## BiInSb4Te9, sheet, -0.8% in-plane biaxial strain
PBE results
mean electron mass: 0.54 m_e

## Fe5Pd4Pt (P4/mmm)
LDA results
net moment: 1.6 μB/atom

## trigonal Si3Sn (P3m1, No. 156), under uniaxial strain of +0.8% in the [11-20] direction
PET-OMAD-S (machine-learned potential) results
energy relative to the unstrained cell: 0.408 meV/atom
uniaxial stress, positive in tension: 0.720 GPa

## ZnSe (Fm-3m)
r2SCAN results
density of states within about 0.2 eV of the Fermi level: 0.253 states/eV per atom
mean Fermi velocity: 4.450 10⁵ m/s

## hexagonal C2SiTi (P6_3mc, No. 186), at the lattice parameters of ZrSiC2
TPSS results
calculated band gap: 1.2 eV

## tetragonal AgAl2Co (P4/mmm, No. 123)
PET-OMat-S (machine-learned potential) results
remark: without LO-TO splitting
top optical phonon: 351 cm-1

## monoclinic GeN4Si2 (Cc, No. 9), -1.5% (001) biaxial strain
PBEsol results
longest distance from Ge to its first shell of neighbours: 1.833 Å
strain normal to the (001) plane: 0.921 %

## In2SSb2Te5, sheet
HSE06@PBE results
calculated smallest direct gap: 1.129 eV

## CrPSe4, sheet, +6% biaxial strain in its plane
HSE06 results
ionization energy: 6.3 eV

## TaSn4S10 (P-3m1), +0.8% uniaxial strain along [1-100]
rVV10 results
volume: 23 Å³/atom

## Sr3ReH7 (P63/mmc), -1.5% uniaxial strain along [0001]
MACE-MPA-0 (machine-learned potential) results
energy relative to the unstrained cell: 0.837 meV/atom
uniaxial stress, positive in tension: -1.173 GPa

## rhombohedral Cd5Mg3Se2Te6 (R3m, No. 160)
PBE0 results
calculated band gap: 2.2 eV

## rhombohedral Al2O6SrZr (R32, No. 155)
rigid-ion Morse (force field) results
remark: without LO-TO splitting
top optical phonon: 903 cm-1

## cubic Cu2O (Pn-3m, No. 224), +2.4% (110) biaxial strain
PBEsol results
lowest optical phonon at the zone centre (negative if imaginary): 57.23 cm⁻¹

## rock-salt CsH (Fm-3m)
PBE+D3(BJ) results
energy of formation: -0.2 eV/atom
observed: formation enthalpy = -13.5 kcal/mol (rock-salt)

## orthorhombic CuZr (Cmcm, No. 63), -1.5% (100) biaxial strain
rev-vdW-DF2 results
volume: 17 Å³/atom

## goethite (HFeO2) (Pnma), +0.75% biaxial strain in the (001) plane
PBE results
remark: not the ground state
largest spin moment on one atom: 3.643 μB
mean in-plane stress, positive in tension: 1.065 GPa
observed: unstrained HFeO2 (Pnma): ordered moment = 3.8 μB (powder, for Fe, quoted from Bocquet and Kennedy)

## tetragonal BiGaGeS4 (I-4m2, No. 119)
PBE results
lattice constant a: 5.470 Å
lattice constant c: 10.50 Å
density: 5.068 g/cm³
mean distance to the nearest neighbour: 2.581 Å
longest distance from S to its first shell of neighbours: 2.737 Å

## Li2O (Pn-3m)
r2SCAN results
volume: 12 Å³/atom
observed: Li2O (Fm-3m): volume = 8.23 Å³/atom (diffraction)

## monoclinic Al5InP6 (Cm, No. 8), at the lattice parameters of InGa5P6
LDA results
calculated band gap: 1.3 eV

## Sb3N5 (Cmcm), +2.4% uniaxial strain along [001]
revTPSS results
remark: doubtful: the gap is so narrow that the bands may be crossed or inverted
calculated smallest direct gap: 0.336 eV

## trigonal Te (P3_221, No. 154), under uniaxial strain of +1.2% in the [0001] direction
PBE+D3(BJ) results
mean transverse strain: -0.585 %

## BaFe2P2 (I4/mmm)
revPBE results
calculated band gap: 0.0 eV

## cubic Al2PdZn (Fm-3m, No. 225)
PBE results
density: 6.236 g/cm³
mean distance to the nearest neighbour: 2.693 Å
lattice constant a: 6.218 Å
mean distance from the Zn site to its 8 nearest neighbours: 2.693 Å